According to DFT (r2SCAN), CuMg3O4 (Cmmm) has a formation energy of -2.37 eV/atom.

At the DFT (r2SCAN) level, orthorhombic ScTmO<sub>3</sub> (Pnma, #62) shows a formation energy of -3.90 eV/atom.

In the lab, NaN3 (R-3m) shows a formation enthalpy of 21.3 kJ/mol (298 K). At the DFT (r2SCAN) level, tetragonal sodium azide (I4/mcm, #140) shows a formation energy of -0.11 eV/atom.

At the r²SCAN+rVV10 level, trigonal Pb<sub>2</sub>SrCl<sub>6</sub> (P31m, #157) shows a formation energy of -1.94 eV/atom.

According to DFT (r2SCAN), hexagonal PbTi<sub>2</sub>C (P6<sub>3</sub>/mmc, #194) has a formation energy of -0.68 eV/atom.

According to r²SCAN+rVV10, rhombohedral HfGa<sub>2</sub>CdN<sub>4</sub> (R3m, #160) has a formation energy of -0.85 eV/atom.

At the r²SCAN+U level, rhombohedral Mn<sub>2</sub>Li<sub>7</sub>O<sub>6</sub>F<sub>3</sub> (R-3, #148) shows a formation energy of -2.52 eV/atom.

According to hybrid DFT (HSE06), hexagonal SrKAs (P6<sub>3</sub>/mmc, #194) has a formation energy of -0.86 eV/atom.

At the DFT (r2SCAN) level, triclinic Na<sub>6</sub>Nb<sub>3</sub>SbO<sub>28</sub>P<sub>6</sub> (P1, #1) shows a formation energy of -2.44 eV/atom.

At the r²SCAN+rVV10 level, tetragonal Al<sub>2</sub>Ru (I4/mmm, #139) shows a formation energy of -0.73 eV/atom.

At the DFT (r2SCAN) level, triclinic sodium orthogermanate (P-1, #2) shows a formation energy of -1.87 eV/atom.

According to DFT (r2SCAN), cubic InPdLi<sub>2</sub> (F-43m, #216) has a formation energy of -0.52 eV/atom.

According to DFT (r2SCAN), CrSeI (P42/mmc) has a formation energy of -0.72 eV/atom.

At the DFT (r2SCAN) level, KBN (P-6) shows a formation energy of -0.87 eV/atom.

According to DFT (r2SCAN), cubic Ba<sub>3</sub>SiS (Pm-3m, #221) has a formation energy of -0.89 eV/atom.

At the DFT (PBE) level, Pd3Tl2Se2 (R-3m) shows a formation energy of -0.34 eV/atom.

At the r²SCAN+rVV10 level, CsInI₃ (No. 221) shows a formation energy of -1.08 eV/atom.

At the r²SCAN+rVV10 level, BaMgSe2 (Cmc21) shows a formation energy of -1.81 eV/atom.

When YGa2 (P6/mmm) is measured, the formation enthalpy is -204 kJ/mol (give or take 0.024, by direct synthesis calorimetry). At the DFT (r2SCAN) level, YGa2 (P6/mmm) shows a formation energy of -0.77 eV/atom.

At the DFT (r2SCAN) level, cubic Pt<sub>4</sub>YGe<sub>12</sub> (Im-3, #204) shows a formation energy of -0.34 eV/atom.

According to r²SCAN+U, orthorhombic VFePb<sub>2</sub>O<sub>6</sub> (Amm2, #38) has a formation energy of -1.80 eV/atom.

At the DFT (r2SCAN) level, Li8AlN (P3m1) shows a formation energy of -0.26 eV/atom.

According to DFT (r2SCAN), Lu2Rh3Cd (P-3m1) has a formation energy of -0.82 eV/atom.

Experimentally, MgY (Pm-3m) has a formation enthalpy of -25.2 kJ/mol (powder). At the DFT (r2SCAN) level, B2 MgY (Pm-3m, #221) shows a formation energy of -0.11 eV/atom.